r2SCAN meta-GGA gives spinel magnesium orthogermanate a mean atomic volume of 10.0 A^3/atom. Measurements on it find a volume of 10.01 Å³/atom (diffraction).
r2SCAN meta-GGA gives Au2InAl2Sn (P-4m2, tetragonal) a density of 8.98 g cm⁻³, a formation energy ΔEcp relative to the most competing phases of 29 meV/atom, an E_coh of 3.60 eV per atom and a density of states at the Fermi energy of 0.25 per eV per atom.
the study of a defect (r²SCAN, along one configuration coordinate) predicts that a sodium-on-beryllium substitution in LiBe2InSe4 (I-4, tetragonal) has a width of the acceptor-related luminescence band at room temperature of 0.36 eV and a defect Huang-Rhys factor S of 12.2.
r2SCAN meta-GGA predicts that InReO4 (C2/c, monoclinic) has a density of 5.76 g cm⁻³ and an E_coh of 5.13 eV per atom.
r2SCAN meta-GGA predicts that the (11-20) facet of K4Li3Tl2Ga3F18 (P-3m1, trigonal) has a surface energy per unit area of 0.41 J m⁻².
r²SCAN+rVV10 gives CuAu2TaTe4 (P-42m) a mean atomic volume of 28.4 A^3/atom.
r2SCAN meta-GGA gives the (110) facet of Ba2FeWO6 double perovskite (Fm-3m, cubic) a surface energy per unit area of 0.96 J m⁻².
HSE06 hybrid DFT predicts that Cs4Sr(SH)3(SeH)3 (R3c, rhombohedral) has a magnetic moment per atom of 0.00 μB/atom.
r2SCAN meta-GGA gives the (100) surface of SiS2 (I-42d) a surface energy per unit area of 0.29 J m⁻².
r2SCAN meta-GGA predicts that the (411) facet of VW4Ge2Si (I4/mcm, tetragonal) has a workfunction of 4.42 eV.
r2SCAN meta-GGA gives K15O8 (F-43m, cubic) (remark: the magnetic order is undecided) a maximum on-site magnetic moment of 0.16 Bohr magnetons, a μ_0M_s of 0.02 T and an energy gain of the FM state over the most stable alternative spin configuration of 0.0 meV per magnetic atom.
r2SCAN meta-GGA predicts that BiIn3(BO3)4 (R-3c) has a formation energy per atom of -2.19 eV per atom.
r²SCAN+rVV10 gives ScSbO3 (R-3) an EST (hole) of 0.11 eV and a self-trapped hole level depth of 0.90 eV.
HSE06 hybrid DFT gives Sr2ZrGe4O12 (P4/nbm, tetragonal) a theoretical VBM–CBM gap of 4.93 eV.
r²SCAN+rVV10 predicts that K2LiGdH6 (Fm-3m, cubic) has a mean atomic volume of 15.6 A^3/atom.
r²SCAN+rVV10 gives CsBaTi5NbSb8 (Fmm2, orthorhombic) a magnetic moment per atom of 0.00 μB/atom.
r²SCAN+rVV10 gives the (2-11) facet of Hf2Ge8TaMoF32 (P-1, triclinic) a surface energy per unit area of 0.12 J m⁻².
r2SCAN meta-GGA predicts that Y5SiSe4 (Immm, orthorhombic) has a magnetic moment per atom of 0.00 μB/atom.
r²SCAN+rVV10 predicts that the (001) facet of BaLaRhPd (Pmmn, orthorhombic) has a workfunction of 2.21 eV.
r2SCAN meta-GGA gives α-PbO2-type SnO2 (Pbcn) a shear modulus of 91 GPa and a Young's modulus E of 238 GPa. In experiments on SnO2 (P42/mnm), the shear modulus is 101.8 GPa (single crystal, average of measured elastic constants) and the Young's modulus is 263 GPa (298 K).
r2SCAN meta-GGA predicts that TiIrSi (F-43m, cubic) has a formation energy per atom of -0.85 eV per atom.
r²SCAN+rVV10 predicts that BaCaCuH5 (Ama2, orthorhombic) has a density of 3.79 g cm⁻³, a formation energy ΔEcp relative to the most competing phases of 40 meV/atom and an E_coh of 3.03 eV per atom.
r2SCAN meta-GGA gives the (0001) facet of MgSb2O6 (magnesium antimonate) (P-31m, trigonal) (remark: may be polar) a surface energy per unit area of 2.01 J m⁻².
r2SCAN meta-GGA gives Ta2IrAl3 (Pm, monoclinic) a square root of the Fermi-surface average of v_F² of 1.63 10⁵ m/s, an ωp (E ∥ a) of 1.41 eV, a Drude plasma frequency for E ∥ b of 1.62 eV and a c-axis plasma frequency of 1.45 eV.